InSbS4 (P2/m) (-1.5% uniaxial strain along [010]) was studied in optPBE-vdW, where its theoretical direct band gap equals 0.531 eV.
In experiments on TiO2 (anatase, I41/amd), the smallest direct gap is 3.5 eV. Within LDA, titania-II is found to have a theoretical direct band gap of 2.682 eV.
Sc3LaO6 (R3) was studied in DD-r²SCANH, where its theoretical direct band gap equals 6.984 eV.
Experimentally, unstrained WO3 (P21/c) has a smallest direct gap of 3.5 eV (direct optical gap, photoelectrochemical). α-tungstic oxide (P4/ncc) (+3% [110] uniaxial strain) was studied in rev-vdW-DF2, where its theoretical direct band gap equals 0.582 eV.
When unstrained KTaO3 (Pm-3m) is measured, the smallest direct gap is 4.35 eV (single crystal, spectroscopic ellipsometry). potassium tantalum oxide (Pm-3m) (-1% [111] uniaxial strain) was studied in rev-vdW-DF2, where its theoretical direct band gap equals 2.871 eV.
MgBa2Se2I2 (I4/mmm) was studied in HSE06, where its theoretical direct band gap equals 3.079 eV.
Within TASK, HfPtSSe3 (P3m1) is found to have a theoretical direct band gap of 1.641 eV.
Within HSE06, AlIn6As7 (I-4m2) is found to have a theoretical direct band gap of 0.642 eV.
LaSbS2F2 (Pmn21) (+0.75% biaxial strain in the (001) plane) was studied in DD-r²SCANH, where its theoretical direct band gap equals 2.983 eV.
Al4CdAs4Se (R3m) was studied in PBEsol, where its theoretical direct band gap equals 1.444 eV.
Experiment gives unstrained AgAlSe2 (I-42d) a band gap of 2.55 eV. silver aluminum diselenide (P-4m2) (-1.2% biaxial strain parallel to (001)) was studied in M06-SX, where its theoretical direct band gap equals 2.078 eV.
Within GW (G0W0 from PBEsol), B3PAsSb (P3m1) (at 4 GPa) is found to have a theoretical direct band gap of 2.260 eV.
Within HSE06, Zn2AgI5 (P1) is found to have a theoretical direct band gap of 3.541 eV.
Sn2KCsO3 (C2) (in the CsKPb2O3 lattice) was studied in RS-DDH, where its theoretical direct band gap equals 2.832 eV.
Experimentally, NbBiBa2O6 (double perovskite, R-3) has a smallest direct gap of 3.24 eV (film, UV-vis transmission and reflection). Within HISS, NbBiBa2O6 (R-3) (-2% biaxial strain parallel to (0001)) is found to have a theoretical direct band gap of 3.652 eV.
Measurements on MgTe (β, wurtzite, P63mc) at ambient pressure find a band gap of 3.49 eV (direct). wurtzite magnesium telluride (2 GPa) was studied in PBEsol, where its theoretical direct band gap equals 2.608 eV.
Within HSE12s, sodium zinc arsenate (I-4) is found to have a theoretical direct band gap of 5.629 eV.
Sn3ZrS6Se2 (R-3m) (in the TiSn3S6Se2 lattice) was studied in LC-ωPBE+SOC, where its theoretical direct band gap equals 5.709 eV.
Rb2CaMgF6 (Fm-3m) was studied in HISS, where its theoretical direct band gap equals 10.36 eV, its polycrystalline shear modulus in the Voigt-Reuss-Hill approximation equals 36.46 GPa, its E_Hill equals 91.62 GPa, its elastic constant C11 equals 123.1 GPa, its elastic constant C12 equals 32.51 GPa and its elastic constant C44 equals 31.53 GPa.
When Zn2SrN2 (P-3m1) is measured, the band gap is 1.6 eV (powder). Zn2SrN2 (P-3m1) was studied in HSE06, where its theoretical direct band gap equals 1.626 eV.
PbRhAgS4 (Imma) was studied in HSE06, where its theoretical direct band gap equals 0.785 eV.
Experiment gives MgGeN2 (Pna21) a band gap of 4.28 eV (film, optical transmittance). MgGeN2 (I-42d) (at 3 GPa) was studied in HSE06, where its theoretical direct band gap equals 4.112 eV.
Within r²SCANh, GaPbTlH6 (P3m1) is found to have a theoretical direct band gap of 2.832 eV.
Measurements on ZnMgO2 (alloy, P63mc) find a band gap of 4.5 eV (film). Within rMS-RPBEl, ZnMgO2 (P4/nmm) is found to have a theoretical direct band gap of 2.982 eV.
Within GW (G0W0 from r²SCAN), half-Heusler BiRhHf is found to have a theoretical direct band gap of 0.543 eV.
ZnBe3O4 (I-42m) was studied in HSE06, where its theoretical direct band gap equals 6.238 eV.
RuOsSb4 (P2/m) was studied in HSE06, where its theoretical direct band gap equals 1.204 eV.
CdMgS2 (P-4m2) ((001) biaxial strain, ε∥ = -3.6%, ε⊥ = 0) was studied in PBEsol+D3(BJ), where its theoretical direct band gap equals 2.455 eV.
Within HSE06, Ta2Pb4O9 (P6_3/m) is found to have a theoretical direct band gap of 3.860 eV.
Ba2SrO3 (P-3m1) was studied in optB88-vdW, where its theoretical direct band gap equals 2.441 eV.
Within HISS, Sc4Ga3N7 (Immm) is found to have a theoretical direct band gap of 2.975 eV.
Within HSE06, KCsH2S2 (Pm) (-2% biaxial strain parallel to (100)) is found to have a theoretical direct band gap of 4.103 eV.